formula & symmetry & system & expt. & theory & remark & result \\
\hline
KLaZrSnO$_6$ & I-4, No. 82 & (110) biaxial strain, ε = -2% & - & r²SCAN & - & E(ε) − E(0) 13.05 meV/atom; mean biaxial stress (tension positive) -7.652 GPa \\
Ni$_5$Au$_3$ & Cmmm, No. 65 & - & - & MS-B86bl & - & total magnetic moment per atom 0.4 μB per atom \\
NiPd$_8$In$_5$ & Amm2, No. 38 & - & - & MACE-MPA-0 (machine-learned potential) & - & cell volume per atom 17 A^3/atom \\
Ti$_3$VC$_2$P$_2$ & P-3m1, No. 164 & - & - & PET-OMat-S (machine-learned potential) & - & transverse elastic wave velocity in the polycrystal 5.206 km s⁻¹; θ$_D$ from the mean sound velocity 744.9 K \\
WCoCu$_4$ & F-43m, No. 216 & - & - & GGA-PBEsol & - & D(E) averaged from about 0.2 eV below to about 0.2 eV above E$_F$ 0.546 states/eV per atom; spin polarization near the Fermi level -2.32 %; largest on-site spin moment 0.909 Bohr magnetons \\
NO2 & P21/c & - & - & r2SCAN+rVV10 & doubtful & m$_h$* (harmonic average over directions) 1.261 m0 \\
GdLa$_3$O & P4/mmm, No. 123 & - & - & GGA-PBEsol & - & B$_0$ 55 GPa \\
HfZnGa & P6$_3$/mmc, No. 194 & with the lattice vectors of TiZnGa & - & r²SCAN & - & mean NN distance 2.565 angstrom; average Hf-site bond length (14 nearest neighbors) 2.856 angstrom \\
Pt3AgAu & Cm & Cm order & - & r²SCAN & - & D(E) averaged from about 0.4 eV below to about 0.4 eV above E$_F$ 0.838 states/eV per atom \\
FeCoPtAu$_5$ & Pmm2, No. 25 & - & - & HSE & - & computed E$_{gap}$ 0.0 eV \\
PdIn$_2$Br$_4$Cl$_2$ & I4/mmm, No. 139 & - & - & PET-OMAD-S (machine-learned potential) & - & cell volume per atom 26 A^3/atom \\
NiPtBi2O8 & P2/m & - & - & optPBE-vdW & doubtful: the average over energy may be far from the value at the Fermi level itself, and can even change the other way & D(E) averaged from about 0.4 eV below to about 0.4 eV above E$_F$ 0.347 states/eV per atom \\
ZnCu$_2$SiTe$_3$S & Pc, No. 7 & - & - & r²SCAN & - & m$_h$* (harmonic average over directions) 0.366 m0; median ħω of optical transitions 4.265 eV \\
C$_2$H$_8$N$_2$ & P2$_1$/c, No. 14 & - & - & HSE06+D3 & - & computed lowest direct bandgap 5.793 eV \\
KOsOBr$_4$ & C2/m, No. 12 & [001] axis strained by -2.4%, remaining dimensions unchanged & - & vdW-DF-cx & - & computed E$_{gap}$ 0.0 eV \\
Al$_5$Ga$_2$P$_6$As & R3m, No. 160 & at p = 3 GPa & - & HSE & - & computed E$_{gap}$ 2.0 eV \\
RbZn$_4$As$_3$ & P4/mmm, No. 123 & (001) biaxial strain, ε = +1% & unstrained RbZn4As3 (P4/mmm): volume 22.52 Å³/atom (200 K, diffraction) & LDA & - & cell volume per atom 21 A^3/atom \\
K2MgCl2I2 & I4/mmm & at 1 GPa & - & r²SCAN & - & onset of the high-absorption region (α ≥ 10/μm) 5.783 eV; 589 nm reflectivity 8.839 %; index of refraction n for 589 nm light 1.846; optical constant k at λ = 589 nm 0.000; index of refraction n for 193 nm light 2.751; optical constant k at λ = 193 nm 0.434 \\
CsHgAlCl$_6$ & P312, No. 149 & - & - & r²SCAN & - & formation energy per atom -1.5 eV per atom \\
NiNbGe$_2$ & P4/nmm, No. 129 & spin polarisation off & - & OFR2 & doubtful: it includes the strain energy of another functional's geometry & total energy minus that of the run with ferromagnetic starting moments 15.21 meV per Ni atom \\
CaGeTe2 & Fd-3m & - & - & LDA & doubtful: it includes the strain energy of another functional's geometry & energy per atom referenced to the R-3m atomic arrangement 2.103 meV/atom \\
Zr$_2$TaS$_5$Te & Cm, No. 8 & (001) biaxial strain, ε = +1% & - & HSE06+D3(BJ) & - & D(E) averaged from about 0.2 eV below to about 0.2 eV above E$_F$ 0.277 states/eV per atom; E(ε) − E(0) 2.102 meV/atom; mean biaxial stress (tension positive) 1.572 GPa \\
Zr4SiN5 & R-3m & - & - & GGA-PBEsol & - & cell volume per atom 11 A^3/atom \\
Nb$_6$Sn$_2$As & P-62m, No. 189 & - & - & HSEsol & - & D(E) averaged from about 0.2 eV below to about 0.2 eV above E$_F$ 0.666 states/eV per atom \\
Pd$_3$In$_2$Sn$_3$ & R-3m, No. 166 & at p = 10 GPa & - & HSE & - & cell volume per atom 19 A^3/atom \\
K$_2$Na$_2$PoS & P4/nmm, No. 129 & - & - & HSE & - & lowest zone-center optical phonon frequency (negative if imaginary) 32.87 cm-1 \\
Ca$_2$MnI$_6$ & P-31m, No. 162 & at p = 0.5 GPa & - & HSE & - & largest on-site spin moment 4.637 Bohr magnetons \\
Ba$_4$SiGe$_3$N$_8$ & P-4, No. 81 & - & - & r²SCAN & - & m$_h$* (harmonic average over directions) 1.431 m0 \\
imiterite (Ag2HgS2) & P21/c & - & - & HSE & - & computed E$_{gap}$ 1.5 eV \\
Rb$_2$Au$_6$SnPb & R3m, No. 160 & - & - & GGA-PBEsol & - & cell volume per atom 28 A^3/atom \\
TiGaCl$_6$ & R-3, No. 148 & - & - & HSE & - & formation energy per atom -1.3 eV per atom \\
Pt$_2$PbGa$_2$ & P6$_3$/mmc, No. 194 & - & - & PET-MAD-S 1.6 (machine-learned potential) & - & cell volume per atom 20 A^3/atom \\